First-principles data

[HISS] beta-copper(I) tetraiodomercurate(II) in I4̄2m: V/N = 33.7 A^3/atom [experiment: volume 32.45 Å³/atom (diffraction)]
[r2SCAN] AgCu₂InS₄ in I4̄2m, fixed AgCu₂GaS₄ cell: ρph(300 K) in the ab plane = 48.18 μΩ-cm, phonon-limited resistivity along the c axis at room temperature = 41.04 μΩ-cm, electron-phonon mass enhancement parameter λ = 0.471, electron MFP at room temperature = 4.228 nm